Computed values

[GAM] Ge2PbSi (Pmm2): Θ_D (elastic) = 257.3 K
[r2SCAN] NaAgLiSb (P63mc), -1% biaxial strain in the (0001) plane: strain energy = 1.276 meV/atom, ⟨σ_∥⟩ (tension positive) = -0.942 GPa
[MACE-MPA-0 (machine-learned potential)] Mg3ScGaO6 (magnesium scandium gallium oxide) (R3m): bulk modulus B_0 = 141 GPa
[SCAN+rVV10] Mg2BN2Cl (C2/c): volume = 15 Å³/atom; vs observed: Mg2BN2Cl (Pbca): volume = 14.26 Å³/atom (diffraction)
[r²SCAN-L] Ga4N2PSb (P-4m2): E_f = -0.1 eV atom⁻¹
[r2SCAN] Li2SrCaSb2 (lithium strontium calcium antimonide) (P-3m1): hole conductivity effective mass (directional harmonic mean) = 0.212 m_0
[r²SCAN+D3(BJ)-ATM] AsBe2Na2P (Imma): electron band mass = 0.50 m_0
[PBEsol] BaBi2Al2O7 (R32), +1.5% biaxial strain in the (0001) plane, other dimensions held: lowest q = 0 optical phonon frequency ν_opt (minus sign if imaginary) = 22.22 cm^-1
[PET-OMAD-S (machine-learned potential)] As4Ir4SSe3 (R3) (remark: without LO-TO splitting): ω_max(Γ) = 338 cm^-1
[PBEsol] Sr4Te3 (strontium telluride) (R-3m), at 0.5 GPa: lowest q = 0 optical phonon frequency ν_opt (minus sign if imaginary) = 39.53 cm^-1
[SevenNet-0 (machine-learned potential)] CdO6P3Tl (R3): bulk modulus B_0 = 26 GPa
[r2SCAN] EuAgTeF (P4/nmm), on the lattice of EuAgSeF: lowest q = 0 optical phonon frequency ν_opt (minus sign if imaginary) = 64.15 cm^-1
[HISS] W3B2 (tungsten boride) (P4/mbm): lowest q = 0 optical phonon frequency ν_opt (minus sign if imaginary) = 107.4 cm^-1
[rev-vdW-DF2] AgTaCl6 (silver tantalum chloride) (R-3), at 0.5 GPa: volume = 24 Å³/atom
[PBEsol+U] SbOBr (antimony oxybromide) (P4/nmm): lowest q = 0 optical phonon frequency ν_opt (minus sign if imaginary) = 35.78 cm^-1
[r2SCAN] Ba2MoO4 (barium molybdenum oxide) (I4/mmm): E_f = -2.7 eV atom⁻¹